{"compound": "PtNi3GeSi3", "space_group": "Pm", "method": "WC", "remark": "doubtful: it includes the strain energy of another functional's geometry", "formation energy [eV per atom]": -0.54}
{"compound": "ordered Mg0.5Zn0.5Se", "space_group": "R3m", "method": "MACE-MPA-0+D3(BJ) (machine-learned potential)", "formation energy [eV per atom]": -0.96}
{"compound": "Fe2Co3Ni3", "space_group": "R-3m", "method": "DFT (PBEsol)", "remark": "doubtful: it includes the strain energy of another functional's geometry", "formation energy [eV per atom]": 0.10}
{"compound": "ordered In0.1Ga0.1Al0.8P", "space_group": "Cm", "method": "r2SCAN+rVV10", "remark": "doubtful: it includes the strain energy of another functional's geometry", "formation energy [eV per atom]": -0.66}
{"compound": "SrAl2ZrO6", "space_group": "I-42m", "method": "DFT (PBE)", "remark": "doubtful: it includes the strain energy of another functional's geometry", "formation energy [eV per atom]": -3.00}
{"compound": "TiCoGe2Si2", "space_group": "R3m", "method": "DFT (PBE)", "formation energy [eV per atom]": -0.28}
{"compound": "copper antimony diselenide", "space_group": "R3m", "method": "PET-OMAD-S (machine-learned potential)", "formation energy [eV per atom]": 0.00, "experiment": "CuSbSe2 (Pnma): formation enthalpy = -98.49 kJ/mol (powder, 298 K, EMF)"}
{"compound": "ordered In0.5GaAl0.5S3", "space_group": "Cm", "method": "PBE+D3", "formation energy [eV per atom]": -0.76}
{"compound": "ordered W0.5Mo0.5SeTe", "space_group": "P-6m2", "method": "SCAN", "remark": "doubtful: it includes the strain energy of another functional's geometry", "formation energy [eV per atom]": -0.37}
{"compound": "Pd6InBBi", "space_group": "P-6", "method": "SevenNet-l3i5 (machine-learned potential)", "formation energy [eV per atom]": -0.28}
{"compound": "Mn3Co3C8", "space_group": "R-3m", "method": "DFT (PBE)", "formation energy [eV per atom]": 1.04}
{"compound": "ordered Cd0.5Zn0.5O", "space_group": "R3m", "method": "DFT (PBEsol)", "formation energy [eV per atom]": -1.19}